Relaxed structures from a DFT study of Al on Si's site in ZrSiO4 (I41/amd)

They can include metastable forms and reference structures, such as a clean host or a free molecule. Learned potentials proposed many of the starting structures, and made any amorphous part.

A periodic cell (AlO64Si15Zr16, charge +1, net moment 2 μB), relaxed in HSE06 with forces of up to 0.13 eV/Å left:
96
Lattice="6.6226 -6.6226 5.988 6.6226 6.6226 5.988 -6.6226 -6.6226 5.988" pbc="T T T"
O -1.215 -1.633 2.645
O 1.204 -1.635 2.647
Si -0.007 -1.637 3.731
Zr 3.322 1.651 3.784
O 3.317 -2.885 4.168
O 3.307 -0.451 4.168
O 0.004 -2.851 4.81
O -0.045 -0.401 4.79
Zr 0.006 -4.958 5.241
Si 3.304 -1.665 5.242
O -4.557 -5.018 5.702
O -2.108 -4.964 5.663
O 2.118 -4.964 5.67
O 4.567 -5.02 5.695
O 4.545 1.649 5.682
O 2.12 1.653 5.744
O 2.084 -1.655 6.316
O 4.518 -1.654 6.315
Zr -0.011 -1.657 6.744
Zr 6.621 -1.65 6.694
Zr 6.618 4.85 6.701
Si -3.313 -4.976 6.753
Si 3.331 -4.976 6.751
Si 3.352 1.651 6.781
O 6.632 -3.685 7.002
O -0.009 -6.172 7.138
O 6.639 -6.224 7.139
O -0.009 -3.746 7.148
O 6.621 0.428 7.168
O 6.621 2.841 7.169
O -3.326 -6.192 7.825
O 3.332 -6.182 7.84
O -3.335 -3.755 7.819
O 3.335 -3.765 7.835
O 3.347 0.435 7.849
O 3.358 2.872 7.844
Zr -3.308 -8.281 8.236
Zr 3.304 -8.286 8.237
Si -0.03 -4.962 8.22
Al 6.773 -4.815 8.238
Zr 3.311 -1.658 8.235
Si 6.627 1.626 8.252
O -1.218 -8.241 8.623
O 1.218 -8.231 8.626
O 5.4 -1.683 8.648
O -1.215 -1.66 8.651
O 1.216 -1.671 8.655
O 7.836 -1.684 8.652
O -1.225 -4.97 9.307
O 1.184 -4.971 9.302
O 5.363 -4.943 9.337
O 5.416 1.648 9.331
O 7.842 1.648 9.324
O 7.908 -4.957 9.468
Si -0.002 -8.242 9.69
Si -0.002 -1.651 9.729
Si 6.616 -1.659 9.718
Zr 3.327 1.645 9.749
Zr 9.931 1.645 9.724
Zr 3.189 -4.975 9.769
O 3.299 -9.497 10.16
O 3.321 -7.059 10.155
O 3.304 -2.89 10.16
O 9.951 -2.873 10.16
O 3.31 -0.451 10.155
O 9.93 -0.44 10.15
O -0.001 -9.473 10.726
O -0.003 -7.046 10.788
O -0.003 -2.89 10.797
O 6.58 -2.898 10.779
O 6.626 -0.45 10.803
O -0.002 -0.445 10.809
Zr 0.004 -11.53 11.155
Si 3.314 -8.279 11.233
Zr -0.025 -4.99 11.229
Si 3.305 -1.664 11.229
Si 9.935 -1.655 11.226
Zr 6.684 -4.965 11.302
O 2.076 -4.974 11.659
O 4.523 -4.971 11.652
O 2.095 -8.263 12.298
O 4.53 -8.282 12.307
O 2.082 -1.66 12.3
O 4.519 -1.663 12.303
O 8.718 -1.667 12.299
O 11.153 -1.649 12.305
Si 3.314 -4.971 12.729
Zr 6.612 -1.642 12.712
O 6.639 -6.178 13.158
O 6.639 -3.741 13.154
O 3.304 -6.184 13.808
O 3.293 -3.753 13.802
Zr 3.308 -8.285 14.222
Si 6.632 -4.958 14.227
O 5.407 -4.954 15.289
O 7.853 -4.954 15.294

A periodic cell (AlO64Si15Zr16, charge +1, net moment 2 μB), relaxed in DD-RSH-CAM with forces of up to 0.30 eV/Å left:
96
Lattice="6.6226 -6.6226 5.988 6.6226 6.6226 5.988 -6.6226 -6.6226 5.988" pbc="T T T"
O -1.207 -1.637 2.649
O 1.199 -1.65 2.651
Si -0.004 -1.641 3.735
Zr 3.315 1.651 3.788
O 3.319 -2.876 4.166
O 3.311 -0.455 4.169
O 0.001 -2.847 4.815
O -0.039 -0.411 4.791
Zr 0.01 -4.961 5.239
Si 3.304 -1.664 5.24
O -4.552 -5.013 5.693
O -2.116 -4.965 5.664
O 2.124 -4.967 5.669
O 4.56 -5.007 5.694
O 4.537 1.648 5.687
O 2.128 1.65 5.75
O 2.094 -1.653 6.317
O 4.513 -1.655 6.312
Si -3.319 -4.976 6.748
Si 3.33 -4.973 6.749
Zr -0.006 -1.666 6.741
Zr 6.621 -1.647 6.697
Zr 6.619 4.833 6.708
Si 3.35 1.651 6.787
O 6.644 -3.681 6.988
O -0.01 -6.163 7.138
O -0.01 -3.756 7.15
O 6.654 -6.219 7.159
O 6.618 0.435 7.167
O 6.617 2.827 7.167
O -3.34 -6.182 7.822
O 3.333 -6.173 7.837
O -3.34 -3.763 7.816
O 3.318 -3.769 7.832
O 3.359 2.864 7.848
O 3.35 0.442 7.853
Zr -3.316 -8.283 8.236
Zr 3.304 -8.285 8.234
Si -0.034 -4.964 8.219
Al 6.803 -4.785 8.231
Zr 3.307 -1.66 8.234
Si 6.627 1.623 8.254
O -1.212 -8.24 8.618
O 1.209 -8.231 8.624
O 5.407 -1.691 8.65
O -1.209 -1.659 8.65
O 1.206 -1.668 8.656
O 7.828 -1.688 8.654
O -1.222 -4.973 9.307
O 1.174 -4.974 9.302
O 5.377 -4.93 9.316
O 5.425 1.645 9.331
O 7.837 1.645 9.321
O 7.902 -4.945 9.478
Si -0.004 -8.238 9.685
Si -0.004 -1.653 9.73
Si 6.616 -1.662 9.721
Zr 9.927 1.646 9.729
Zr 3.18 -4.973 9.767
Zr 3.328 1.644 9.752
O 3.3 -9.487 10.16
O 3.316 -7.065 10.154
O 3.299 -2.884 10.159
O 9.955 -2.868 10.161
O 3.307 -0.461 10.156
O 9.935 -0.448 10.151
O -0.004 -9.462 10.72
O -0.005 -7.051 10.786
O -0.006 -2.886 10.799
O 6.58 -2.893 10.779
O -0.004 -0.457 10.813
O 6.623 -0.46 10.804
Zr 0.001 -11.521 11.152
Si 3.313 -8.276 11.232
Zr -0.028 -4.992 11.23
Si 3.302 -1.667 11.229
Si 9.938 -1.656 11.226
Zr 6.695 -4.966 11.32
O 4.515 -4.972 11.645
O 2.084 -4.975 11.662
O 2.1 -8.259 12.296
O 4.521 -8.281 12.308
O 2.085 -1.668 12.299
O 4.508 -1.662 12.302
O 8.728 -1.666 12.299
O 11.15 -1.654 12.304
Si 3.321 -4.972 12.729
Zr 6.615 -1.637 12.705
O 6.639 -6.176 13.161
O 6.639 -3.745 13.154
O 3.307 -6.177 13.808
O 3.298 -3.762 13.803
Zr 3.305 -8.284 14.224
Si 6.632 -4.957 14.22
O 5.421 -4.953 15.288
O 7.838 -4.953 15.294
